Simulation summary

crystal	space group	system	method	result	experiment
hexagonal-diamond germanium	-	under biaxial strain of +2.4% in the (0001) plane	DFT (r2SCAN)	strain energy 14.06 meV atom⁻¹; mean biaxial stress (tension positive) 3.869 GPa	-
Nb-W compound NbW	#221	-	PET-OMAD-S (machine-learned potential)	formation energy per atom 0.0 eV atom⁻¹	-
sodium silver oxide NaAgO	#129	-	SevenNet-l3i5 (machine-learned potential)	V/N 15 Å³/atom	NaAgO (I-4m2): volume 17.37 Å³/atom (diffraction)
Ga2AlPAs2	#6	-	MACE-MPA-0 (machine-learned potential)	V/N 23 Å³/atom	-